Q: What does vdW-DF-cx give for ε-TeI₄?
A: The unit cell dimension a is 16.734 Å and the lattice parameter c is 11.640 Å.
Experiment gives it a = 16.12, c = 11.2 Å (tetragonal, X-ray diffraction).

Task: estimate the DFT-PBEsol result for tetragonal Na₃PS₄ (remark: the highest polar mode's).
Answer: TO phonon frequency at Γ 551 cm-1

Task: estimate the rVV10 result for chalcopyrite GaCuTe₂.
Answer: incompressibility 47 GPa
Measurements on it find a bulk modulus of 44 GPa (chalcopyrite).

Q: What does BLYP give for olivine-type Mg₂GeSe₄?
A: The E_f is -0.88 eV atom⁻¹.

Task: estimate the r²SCAN+D4 result for antifluorite Mg₂Si.
Answer: computed smallest direct gap 2.48 eV
When Mg2Si (Fm-3m) is measured, the smallest direct gap is 2.17 eV.

Q: What does r²SCAN+U give for CuSO₄ (space group Pnma)?
A: The volume per atom is 11.3 Å3/atom.
In experiments on it, the volume is 11.36 Å³/atom (diffraction).

Task: estimate the vdW-DF3-opt2 result for 1T-PtS₂.
Answer: unit cell dimension a 3.587 Å and lattice parameter c 4.848 Å
In experiments on it, a = 3.537 Å (CdI2 type).

Task: estimate the revPBE+D3 result for rock salt SnTe (remark: without LO-TO splitting).
Answer: ω_max(Γ) 49 cm-1
In the lab, it shows a zone-centre TO phonon of 3.2 meV, or 25.8 cm⁻¹ (rock salt, 4 K).

Task: estimate the r²SCAN+D4 result for Ni₁₂Yb₂P₇ (space group P6̄).
Answer: longitudinal elastic wave velocity 5.78 km s⁻¹, transverse sound velocity 2.93 km s⁻¹ and Debye characteristic temperature 427 K

Task: estimate the PBE0 result for BiCu₃O₈Se₂Cl francisite.
Answer: E_f -0.89 eV atom⁻¹

Task: estimate the DFT-PBE result for stibnite Sb₂S₃.
Answer: unit cell dimension a 12.226 Å, b-axis lattice constant 3.873 Å and lattice parameter c 11.242 Å
In the lab, it shows a = 11.334 Å (powder XRD, on the paper's own axes).

Task: estimate the B3LYP result for KIO4 (space group I41/a).
Answer: computed smallest direct gap 4.62 eV

Task: estimate the r²SCAN+D4 result for Co₃CeB₂ (space group P6/mmm).
Answer: longitudinal elastic wave velocity 6.65 km s⁻¹, transverse sound velocity 3.87 km s⁻¹ and Debye characteristic temperature 576 K
Measurements on it find a Debye temperature of 505 K (calorimetric, T^3 term of low-temperature specific heat).

Q: What does HSEsol give for monoclinic VAg₃O₄?
A: The computed bandgap energy is 2.11 eV.

Q: What does BEEF-vdW give for szomolnokite (FeSO₄·H₂O) (space group C2/c)?
A: The volume per atom is 10.8 Å3/atom.
Experimentally, it has a volume of 10.12 Å³/atom (298 K, diffraction).

Q: What does r²SCAN+D4 give for MgCu2-type Fe₂Y?
A: The E_f is 0.04 eV atom⁻¹.

Task: estimate the BLYP result for KYTe₂O₆ (space group Pnma).
Answer: E_f -1.94 eV atom⁻¹

Q: What does r²SCAN-L give for Cu₂CsI₃ (space group Cmcm)?
A: The volume per atom is 35.6 Å3/atom.
Experimentally, Cu2CsI3 (Cmcm) has a volume of 35.30 Å³/atom (diffraction).

Q: What does DFT-PBE give for Pb₃Zr₅ (space group P6₃/mcm)?
A: The lattice parameter c is 5.875 Å.
Experimentally, it has a = 8.529, c = 5.864 Å (D8_8).

Q: What does r²SCAN+D4 give for Sn₂RbBr₅ (space group I4/mcm)?
A: The volume per atom is 33.5 Å3/atom.

Q: What does r²SCAN0 give for MnNb2O6 (space group Pbcn)?
A: The spin magnetic moment of Mn is 4.28 μB.

Task: estimate the PET-OMATPES (a learned potential that was trained on r²SCAN), at its own relaxed structure and not DFT's result for spinel CoCr2O4 (space group Fd-3m).
Answer: volume per atom 10.4 Å3/atom
Measurements on it find a volume of 10.34 Å³/atom (diffraction).

Q: What does an optimally tuned hybrid with spin-orbit coupling give for SnP₂S₆ (space group R3) (structure from r2SCAN with the rVV10 vdW correction)?
A: The computed bandgap energy is 2.52 eV.
As measured, it has a band gap of 2.3 eV (layered rhombohedral R3, single crystal, UV-Vis-NIR transmission).

Task: estimate the r²SCAN with its own U and V result for cadmium ferrite (Fe₂CdO₄) (r2SCAN+U relaxed structure).
Answer: spin magnetic moment of Fe 4.06 μB

Task: estimate the SCAN result for ZrCuCsS₃ (space group Cmcm).
Answer: unit cell dimension a 3.780 Å, b-axis lattice constant 15.486 Å and lattice parameter c 9.831 Å
Experimentally, it has a = 3.781 Å (single crystal, 293 K, single-crystal X-ray diffraction, on the paper's own axes).

Task: estimate the rVV10 result for ThS (space group Fm3̄m).
Answer: unit cell dimension a 5.781 Å
Experimentally, it has a = 5.685 Å (NaCl type, 298 K).

Q: What does PBE0 give for CsErZnTe3 (space group Cmcm)?
A: The E_f is -1.31 eV atom⁻¹.

Q: What does HSEsol give for pyrochlore Zr₂Nd₂O₇ (remark: the highest of several)?
A: The longitudinal optical phonon frequency at the Γ point is 688 cm-1.

Q: What does MACE-MPA-0 (a learned potential that was trained on PBE), at its own relaxed structure and not DFT's give for fluorite CdF₂?
A: The volume per atom is 13.8 Å3/atom.
In the lab, it shows a volume of 13.03 Å³/atom (diffraction).

Q: What does B3LYP give for C15 Al₂Y?
A: The unit cell dimension a is 7.910 Å.
Experimentally, it has a = 7.864 Å (X-ray diffraction).

Q: What does rev-vdW-DF2 give for ordered In₀.₅Al₀.₅P (space group I4̄2d)?
A: The unit cell dimension a is 5.704 Å and the lattice parameter c is 11.356 Å.

Q: What does r²SCAN0 give for C14 Mn₂Hf?
A: The E_f is -0.01 eV atom⁻¹.
Experiment gives it a formation enthalpy of -60.9 kJ/mol (powder, high-temperature direct synthesis calorimetry).